Computed values

CaInAlGe2 in P3m1 by MGGAC (remark: doubtful: so small a gap may close between the k-points) -> theoretical band gap 0.0 eV
hexagonal BaLiP in P-6m2, #187 by HSE06 -> theoretical band gap 1.4 eV
cubic Cd3MgO4 in P-43m, #215, uniaxial strain ε = +0.75% along [110] by HSE12 -> lowest optical phonon at the zone centre (negative if imaginary) 87.95 cm⁻¹
AlB2-type zirconium boride in P6/mmm, #191 by r2SCAN -> resistivity from phonons at 300 K (in the basal plane) 4.863 μΩ cm, electron-phonon coupling constant λ 0.126, electrons' mean free path at 300 K 46.85 nm; vs observed: resistivity = 9.2 μΩ cm (hexagonal)
ZnPbSn2P3Sb in P1, +0.5% biaxial strain in the (100) plane by LDA -> theoretical band gap 0.0 eV
Ta3TiV2N6 in P-6 by r2SCAN+SOC -> formation energy -1.3 eV/atom
orthorhombic magnesium metaniobate (MgNb2O6) in Amm2, #38 by r2SCAN -> formation energy -2.8 eV/atom; vs observed: MgNb2O6 (Pbcn): formation enthalpy = -2576 kJ/mol (powder, DSC heat of reaction of MgO with Nb2O5)
monoclinic Mg8SeSTe6 in Pm, #6, uniaxial strain ε = +2% along [010] by r2SCAN (remark: without LO-TO splitting) -> highest zone-center phonon frequency 311 cm-1
monoclinic Al2Ga2InAs5 in Cm, #8 by evGW@r2SCAN -> theoretical smallest direct gap 1.883 eV
rhombohedral NiSr3O4 in R-3c, #167 by r2SCAN -> highest zone-centre vibration of the computed cell 638.5 cm⁻¹, largest spin moment on one atom 1.375 μB
rhombohedral ZnK2Cs2As2 in R-3m, #166 by SOGGA -> elastic constant C13 4.79 GPa, elastic constant C33 36.83 GPa, elastic constant C44 5.10 GPa, Poisson's ratio (Hill average) 0.275, longitudinal speed of sound in a polycrystal 2.661 km/s, transverse speed of sound in a polycrystal 1.484 km/s
Cd3ZnS4 in P-43m by LDA (remark: doubtful) -> mean electronic relative permittivity 6.516, long-wavelength refractive index (mean over directions) 2.553
rhombohedral NiCoYLaSe6 in R3, #146 by r2SCAN -> density 6.525 g/cm³, mean distance to the nearest neighbour 2.538 Å, lattice constant a 7.130 Å, lattice constant c 14.21 Å, mean distance from La to its 11 nearest neighbours 3.209 Å, mean distance from Y to its 11 nearest neighbours 3.167 Å
tetragonal GaZnLa in P4/nmm, #129 by r2SCAN -> density 6.411 g/cm³, mean distance to the nearest neighbour 2.839 Å, lattice constant a 4.459 Å, lattice constant c 7.140 Å, mean distance from the Ga site to its 4 nearest neighbours 2.694 Å
Nb2Ru3 in I4/mmm by HSE06 -> volume 15 Å³/atom
Ca6PtAg in Amm2, +1.5% uniaxial strain along [010] by r2SCAN (remark: without LO-TO splitting) -> highest zone-center phonon frequency 197 cm-1
monoclinic GeCu2O4 in C2/c, #15, uniaxial strain ε = +2.4% along [100] by MACE-MPA-0+D3(BJ) (machine-learned potential) (remark: without LO-TO splitting) -> highest zone-center phonon frequency 652 cm-1
tetragonal PtFe2Mn in I4/mmm, #139 by PBEsol (remark: not the ground state) -> density of states within about 0.2 eV of the Fermi level 0.931 states/eV per atom, mean Fermi velocity 3.357 10⁵ m/s, spin polarisation near the Fermi level 1.64 %, elastic constant C11 211.6 GPa, elastic constant C12 221.4 GPa, elastic constant C13 115.5 GPa
tetragonal GaInIr2 in P4/mmm, #123 by AM05 -> formation energy -0.3 eV/atom
hexagonal SiGe in P6_3mc, #186, (10-10)-plane biaxial strain: -0.5% by PBEsol -> volume 21 Å³/atom
tetragonal TiZrGe2O8 in I-4, #82 by r2SCAN -> density 5.722 g/cm³, mean distance to the nearest neighbour 1.821 Å, lattice constant a 4.783 Å, lattice constant c 10.46 Å, mean distance from Zr to its 8 nearest neighbours 2.194 Å, mean distance from Ti to its 8 nearest neighbours 2.123 Å
Zn3CdSSeTe2 in Cm by HSE06 -> theoretical band gap 1.7 eV
triclinic In2P2S2Te5Se in P1, #1 by r2SCAN -> mean electron effective mass 0.68 m_e
kotulskite (palladium monotelluride), (10-10)-plane biaxial strain: -2.4% by r2SCAN -> lattice constant c 5.598 Å, density 9.082 g/cm³, mean distance to the nearest neighbour 2.775 Å, shortest distance from Te to its first shell of neighbours 2.775 Å, longest distance from Te to its first shell of neighbours 2.856 Å, strain normal to the (10-10) plane 3.319 %; vs observed: unstrained PdTe (NiAs-type hexagonal, P63/mmc): a = 4.152, c = 5.671 Å (powder X-ray diffraction); unstrained PdTe (kotulskite, nickeline type, P63/mmc): density = 9.18 g/cm³
Ga3AlP2As2 in Amm2 by PBEsol -> formation energy -0.4 eV/atom
tetragonal Ga5IrLa in P4/mmm, #123, lattice fixed to that of LaCoGa5 by r2SCAN -> theoretical band gap 0.0 eV
orthorhombic PtLa2Ge3 in Pmm2, #25 by PBEsol -> density of states within about 0.4 eV of the Fermi level 0.473 states/eV per atom
tetragonal MnNb4 in I4/m, #87 by vdW-DF-cx -> density of states within about 0.2 eV of the Fermi level 0.912 states/eV per atom
LiAu2Si in Fm-3m by AM05 (remark: without LO-TO splitting) -> highest zone-center phonon frequency 373 cm-1
rhombohedral barium titanium oxide, (0001)-plane biaxial strain: +1.6% by PBEsol -> lowest optical phonon at the zone centre (negative if imaginary) 147.0 cm⁻¹
YTlSe2 in P63/mmc, -2% biaxial strain in the (0001) plane by r2SCAN -> strain normal to the (0001) plane 1.372 %
rhombohedral MgRh3Ca2 in R-3m, #166 by HSE06 -> density of states within about 0.2 eV of the Fermi level 0.353 states/eV per atom, shear modulus (Hill average) 36.25 GPa, Young's modulus (Hill average) 96.61 GPa, elastic constant C11 163.4 GPa, elastic constant C12 75.65 GPa, elastic constant C13 56.80 GPa